Cs2GeO3 (P21/c): calculated and measured properties

Volume
- calculated, r2SCAN: 22.94 Å³/atom
- expt.: 22.51 Å³/atom (diffraction)